Calculated properties

TaP (space group I41md, No. 109), (110) surface plane, 8.3 Å film
functional: DFT-r2SCAN
γ_surf: 2.39 J m⁻²

3R-CuAlO2, Cd-for-Al substitution, 1 in 7
functional: DFT-r2SCAN
total spin magnetic moment of the cell: 1 μ_B
maximum site-projected spin moment: 0.136 μ_B

CuPt-ordered Ga2PAs (space group R3m), (11-20) surface, 7.8 Å film
functional: SCAN
remark: doubtful: it includes the strain energy of another functional's geometry
γ_surf: 0.79 J m⁻²

Zr3Si3N8 (space group R3)
functional: PET-OMat-S (machine-learned potential)
bulk modulus K: 148 GPa

K2NaAlF6 (space group Fm-3m), neutral Al vacancy, 40-atom cell, from the pure elements
functional: SevenNet-0+D3(BJ) (machine-learned potential)
defect formation energy: 16.84 eV

Li3PS4 (space group I-42m)
functional: r2SCAN+rVV10
cell volume per atom: 19.2 Å³/atom

rutile-type SiO2, (110) surface plane, 8.9 Å film
functional: DFT-PBE
calculated E_g^dir: 3.513 eV
observed: bulk SiO2 (P42/mnm): optical gap = 8.75 eV (single crystal, 290 K, optical absorption threshold)

La2Co3 (space group Cmce, No. 64)
functional: DFT-PBEsol
cell volume per atom: 18.1 Å³/atom
observed: volume = 19.59 Å³/atom (diffraction)